DFT results

With HSE06 hybrid DFT, we obtain for pyrochlore La2Hf2O7 a calculated Eg (direct) of 5.98 eV.
Calculations on Ba1 P2 Sn2 [P4_2mc] with r2SCAN meta-GGA yield a calculated Eg (direct) of 1.26 eV.
Calculations on H14 Na1 O24 P8 Sc3 [P-1] with HSE06 hybrid DFT yield a calculated Eg (direct) of 7.29 eV.
Calculations on Ge1 Te4 Zn2 [I-42m] with r2SCAN meta-GGA yield a calculated Eg (direct) of 1.27 eV.
With HSEsol, we obtain for Al1 Ga2 In1 O6 [Pna2_1] a calculated Eg (direct) of 4.30 eV, a crystallographic density Dx of 6.02 g/cc and a decomposition energy ΔEd (compound minus competing phases) of 44 meV per atom.
Calculations on As2 Ba2 Zn1 [Ibam] with HSE06 hybrid DFT yield a calculated Eg (direct) of 1.36 eV, a crystallographic density Dx of 5.29 g/cc and a decomposition energy ΔEd (compound minus competing phases) of -67 meV per atom.
With HSE06 hybrid DFT, we obtain for Cs1 N1 O2 [P3_121] a calculated Eg (direct) of 4.39 eV.
With HSE06 hybrid DFT, we obtain for Ga4 Ge1 S4 [Pa-3] a calculated Eg (direct) of 2.82 eV, a calculated Eg (with SOC) of 2.78 eV, a crystallographic density Dx of 4.13 g/cc and a decomposition energy ΔEd (compound minus competing phases) of 12 meV per atom.
With HSE06 hybrid DFT, we obtain for Br1 P1 Zn2 [I-42d] a calculated Eg (direct) of 2.79 eV, a crystallographic density Dx of 4.18 g/cc and a decomposition energy ΔEd (compound minus competing phases) of 4 meV per atom.
With HSE06 hybrid DFT, we obtain for Bi1 O6 Sc1 Sr2 [P2_1/c] a calculated Eg (direct) of 3.86 eV.
With HSE06 hybrid DFT, we obtain for Lu1 O4 Y1 [P3m1] a calculated Eg (direct) of 5.04 eV, a calculated Eg (with SOC) of 4.85 eV, a crystallographic density Dx of 6.86 g/cc and a decomposition energy ΔEd (compound minus competing phases) of 152 meV per atom.
With HSE06 hybrid DFT, we obtain for wolframite InTaO4 [P2/c] a calculated Eg (direct) of 5.50 eV.
With HSE06+D3, we obtain for Pb1 S3 Zr1 [Pnma] a calculated Eg (direct) of 1.69 eV, a calculated Eg (with SOC) of 1.65 eV, a crystallographic density Dx of 5.83 g/cc and a decomposition energy ΔEd (compound minus competing phases) of -24 meV per atom.
Calculations on alpha-GeTe [R3m] with HSE06 hybrid DFT yield a calculated Eg (direct) of 0.98 eV.
With HSE06 hybrid DFT, we obtain for Ca2Ge [Pnma] a calculated Eg (direct) of 0.74 eV.
With HSE06 hybrid DFT, we obtain for Hg1 S3 Zn2 [Cc] a calculated Eg (direct) of 2.16 eV and a calculated Eg (with SOC) of 2.14 eV.
Calculations on Cl6 Cs2 Pd1 [Fm-3m] with HSE06 hybrid DFT yield a calculated Eg (direct) of 2.50 eV.
Calculations on Ti3SnO8 [P2] with r2SCANh yield a calculated Eg (direct) of 3.92 eV, a calculated Eg (with SOC) of 3.77 eV, a crystallographic density Dx of 5.12 g/cc and a decomposition energy ΔEd (compound minus competing phases) of 24 meV per atom.
Calculations on La2MgTiO6 [P21/c] with r2SCAN meta-GGA yield a calculated Eg (direct) of 3.68 eV.
Calculations on As1 In1 Te1 Zn1 [R3m] with HSE06+D3 yield a calculated Eg (direct) of 1.15 eV, a crystallographic density Dx of 5.78 g/cc and a decomposition energy ΔEd (compound minus competing phases) of 15 meV per atom.
With HSE06 hybrid DFT, we obtain for Cu1 Rb3 Se2 [R-3c] a calculated Eg (direct) of 2.85 eV.
With HSE06 hybrid DFT, we obtain for B2 O6 Rb3 Y1 [Pnnm] a calculated Eg (direct) of 4.85 eV and a calculated Eg (with SOC) of 4.85 eV.
With HSE06 hybrid DFT, we obtain for elpasolite Rb2NaGaF6 a calculated Eg (direct) of 8.49 eV, a crystallographic density Dx of 4.13 g/cc and a decomposition energy ΔEd (compound minus competing phases) of -39 meV per atom.
Calculations on Ba3 O4 Zn1 [R-3c] with HSE06 hybrid DFT yield a calculated Eg (direct) of 3.50 eV.
With HSE06 hybrid DFT, we obtain for Ca1 O6 Sn1 Ti2 [Amm2] a calculated Eg (direct) of 2.78 eV and a calculated Eg (with SOC) of 2.78 eV.
Calculations on Br1 Cs3 Mo2 O7 [P6_3/mmc] with HSE06 hybrid DFT yield a calculated Eg (direct) of 4.18 eV and a calculated Eg (with SOC) of 4.05 eV.
Calculations on wolframite-type ScNbO4 [P2/c] with HSE06 hybrid DFT yield a calculated Eg (direct) of 5.16 eV and a calculated Eg (with SOC) of 5.13 eV. When it is measured, the band gap is 4.8 eV (monoclinic wolframite-type, powder, UV-vis diffuse reflectance).
With HSE06 hybrid DFT, we obtain for Na1 O6 Rb1 Ta2 [Amm2] a calculated Eg (direct) of 3.86 eV.
With HSE06 hybrid DFT, we obtain for Na2Ca3I8 [C2/m] a calculated Eg (direct) of 4.95 eV, a crystallographic density Dx of 3.54 g/cc and a decomposition energy ΔEd (compound minus competing phases) of 20 meV per atom.
With HSE06 hybrid DFT, we obtain for Rb2Sn2O3 [R-3m] a calculated Eg (direct) of 1.79 eV, a calculated Eg (with SOC) of 1.69 eV, a crystallographic density Dx of 4.57 g/cc and a decomposition energy ΔEd (compound minus competing phases) of -57 meV per atom.
Calculations on Cd1 Mg2 Te3 [Cc] with HSE06 hybrid DFT yield a calculated Eg (direct) of 2.70 eV.
Calculations on Ba2SrZn2P4 [C2/m] with HSE06 hybrid DFT yield a calculated Eg (direct) of 0.57 eV.